Benchmark for PdF3 (P321)

Volume. Calculations give 14.4 Å³/atom with PET-MAD-S 1.6 (machine-learned potential), 14.23 Å³/atom with DFT-r2SCAN and 14.92 Å³/atom with DFT-PBEsol. Measurements give 13.03 Å³/atom (diffraction).

Lattice constant a. Calculations give 5.493 Å with DFT-r2SCAN and 5.414 Å with DFT-PBEsol. Experiment gives 5.05 Å (diffraction).

Lattice constant c. Calculations give 7.091 Å with DFT-PBEsol and 7.033 Å with DFT-r2SCAN. Measurements give 7.08 Å (diffraction).